Simulation summary

When AlGa2N3 (alloy, P63mc) is measured, the band gap is 4.09 eV (film, photoluminescence peak). When a neutral missing Ga atom (v_Ga) (site 4 of 4) in AlGa2N3 (Pm) (48-atom cell) is calculated with DFT (LDA), the calculated widest gap near the Fermi level is 1.702 eV and the calculated gap between filled and empty levels is 0.373 eV. When ordered Ag2GeS2Te0.5Se0.5 (Cm) is calculated with DFT-HSE06, the mean distance from Se to its 4 nearest neighbours is 2.612 Å and the mean distance from Te to its 4 nearest neighbours is 2.719 Å. We ran DFT-PBEsol on a (100) slab of PdYAs (about 14 Å thick (on the ordered crystal's own axes), with Lu for the outermost Y) and found that its mean distance to the nearest neighbour is 2.648 Å, its height between the outermost atoms is 12.87 Å and its distance from a replaced site to the nearest atom of the rest of the film is 2.643 Å. We ran r²SCAN+rVV10 on a Ni atom occupying a Pt lattice site (Ni_Pt) in Cu4PtLa (P-6m2) (1 in 6) and found that its substitution energy is 1.23 eV. When an Al atom occupying a Si lattice site (Al_Si) in Cu2SiO3 (Cmc21) (1 in 6) is calculated with RS-DDH, the calculated widest gap near the Fermi level is 2.482 eV, the calculated gap between filled and empty levels is 0.491 eV, the net spin moment of the cell is 1 μB and the largest spin moment on one atom is 0.233 μB. We ran DFT-HSE06 on the (110) surface of ordered Cs0.8K0.2Au (P4/mmm) (8.8 Å film) and found that its calculated smallest direct gap is 1.429 eV. When Ta6VC7 (R-3m) is calculated with HISS, the density of states within about 0.4 eV of the Fermi level is 0.272 states/eV per atom. We ran DFT-r2SCAN on a neutral missing Cr atom (v_Cr) (site 1 of 2) in W2TiCr2N5 (P3m1) (40-atom cell) (remark: doubtful) and found that its density of states within about 0.4 eV of the Fermi level is 0.295 states/eV per atom, its spin polarisation near the Fermi level is 36.96 %, its net spin moment of the cell is 12.24 μB and its largest spin moment on one atom is 2.406 μB. When the neutral Cd self-interstitial (Cd_i) in ordered CdS0.5Se0.5 (I41/amd) (32-atom cell, from the pure elements) is calculated with DFT-HSE06 (remark: doubtful: it includes the strain energy of another functional's geometry), the formation energy is 2.19 eV. When MoV8Nb3 (P3m1) is calculated with DFT-r2SCAN, the density of states within about 0.4 eV of the Fermi level is 0.831 states/eV per atom. When Ba2ZnAsBi (P21/m) is calculated with DFT-HSE06, the formation energy is -1.00 eV/atom. When I substituting for S (site 2 of 2) in Y4CSeS2 (P2/m) (1 in 8) is calculated with DFT (LDA), the density of states within about 0.4 eV of the Fermi level is 0.307 states/eV per atom. When an Ag atom occupying a Cu lattice site (Ag_Cu) in CuYF6 (R-3) (1 in 4) is calculated with DFT-PBEsol, the calculated widest gap near the Fermi level is 5.217 eV and the calculated gap between filled and empty levels is 0.440 eV. When the (001) surface of Al3Cr2 (P4132) (12.9 Å film) is calculated with DFT-r2SCAN (remark: doubtful), the work function is 4.39 eV. When the (10-10) surface of Cs2ScCoBr6 (P-3m1) (19.7 Å film) is calculated with DFT (LDA), the largest spin moment on one atom is 1.965 μB. When Rh4ScY3Te4 (P-43m) is calculated with HSEsol (remark: doubtful: it includes the strain energy of another functional's geometry), the energy of mixing from ScRhTe and YRhTe in the F-43m structure is 7.52 meV/atom.